Computed values

crystal & space group & case & experiment & theory & remark & result \\
\hline
ScGaAlN$_{3}$ & #156 & shear strain of +3.6% between the [1$\bar{1}$00] and [11$\bar{2}$0] directions & - & HSE06 & - & calculated bandgap 2.41 eV \\
HfZrSn$_{2}$O$_{8}$ & #115 & - & - & PBEsol & - & calculated bandgap 3.21 eV \\
MgNi2P & Pnma & - & - & PBEsol & - & cell volume per atom 12.4 Å3/atom \\
SnGe & #119 & -1% (110) biaxial strain & - & PET-OMAD-S (machine-learned potential) & - & E$_{strained}$ − E$_{unstrained}$ 1.586 meV per atom; average in-plane stress (tensile positive) -1.145 GPa \\
Cd$_{2}$AsCl & #166 & - & - & PBE & - & N(E) within ~0.2 eV of E$_{F}$ 0.208 states/eV per atom; mean Fermi velocity ⟨v$_{F}$⟩ 5.582 10⁵ m/s \\
NiPd2In & F-43m & at 2 GPa & - & LDA & - & N(E) within ~0.2 eV of E$_{F}$ 0.517 states/eV per atom; mean Fermi velocity ⟨v$_{F}$⟩ 5.171 10⁵ m/s \\
L12 ScIr$_{3}$ & - & - & - & optB86b-vdW & - & B$_{0}$ 261 GPa \\
BiSbTe$_{3}$ & - & two-dimensional crystal, both in-plane lattice constants changed by -1.5% & - & PBEsol+D3 & doubtful & valence band maximum below the vacuum level 4.94 eV \\
RuIr$_{2}$Co$_{2}$ & #139 & - & - & PBE & - & N(E) within ~0.2 eV of E$_{F}$ 1.075 states/eV per atom; degree of spin polarisation around E$_{F}$ -21.34 %; max. atomic spin moment m$_{s}$ 1.672 μB \\
Ge3Si7 & Imm2 & +3% biaxial strain in the (001) plane & - & r2SCAN & - & cell volume per atom 21.6 Å3/atom \\
half-Heusler TiCoSb & - & - & highest zone-centre phonon 264 cm⁻¹ (half-Heusler, 300 K, Raman spectroscopy) & LDA+U+SOC & without LO-TO splitting & top zone-centre optical mode 266 1/cm \\
CdZnIn$_{4}$O$_{8}$ & #216 & uniaxial ε_[001] = +1.5%, ε$_{⊥}$ = 0 & - & PBE & - & E$_{strained}$ − E$_{unstrained}$ 1.545 meV per atom; tension-positive uniaxial stress 2.590 GPa \\